Simulation summary

Crystal  Symmetry  Case  expt.  Theory  Theoretical energy band gap [eV]
AuAgIn3Sn  #25  -  -  HSE06 hybrid DFT  0.00
LiZnPS4  #82  -  band gap = 3.38 eV (powder, optical gap)  DFT (PBEsol)  2.56
fluorite CaF2  -  -0.75% uniaxial strain parallel to [111]  unstrained CaF2 (Fm-3m): band gap = 12.1 eV  HSE12s  9.95
LuIn3O4F4  #1  -  -  HSE06 hybrid DFT  3.16
Sr3AsCl3  #221  -  -  DFT (PBEsol)  1.48
LiCd2GaS4  #121  -  -  r2SCAN+D4  2.54
TiNi2Si  #194  in the unit cell of ScNi2Si  -  r2SCAN-L  0.00
Li2TlInI4  #10  -  -  r2SCAN50  4.27
Rb2K2Sr3CaAs4  #42  -  -  r2SCAN meta-GGA  1.34
TaN  #109  (001) plane strained biaxially by +2.4%  unstrained TaN (ε, hexagonal, P-62m): band gap = 0 eV (a metal, no gap)  HSE06 hybrid DFT  1.14
VRu  #123  -  VRu (CsCl type, Pm-3m): band gap = 0 eV (a metal, no gap)  DFT-LDA  0.00
SrMg2O3  #71  -  -  DFT (PBEsol)  3.28
TaMo2S2Se4  #156  -  -  HSE06 hybrid DFT  0.00
BeCdHgTe3  Cm  -  -  HISS  1.79
Ga4AlN3As2  #44  -  -  HSE06 hybrid DFT  0.00
WRuAl  #107  -  -  HSE06 hybrid DFT  0.00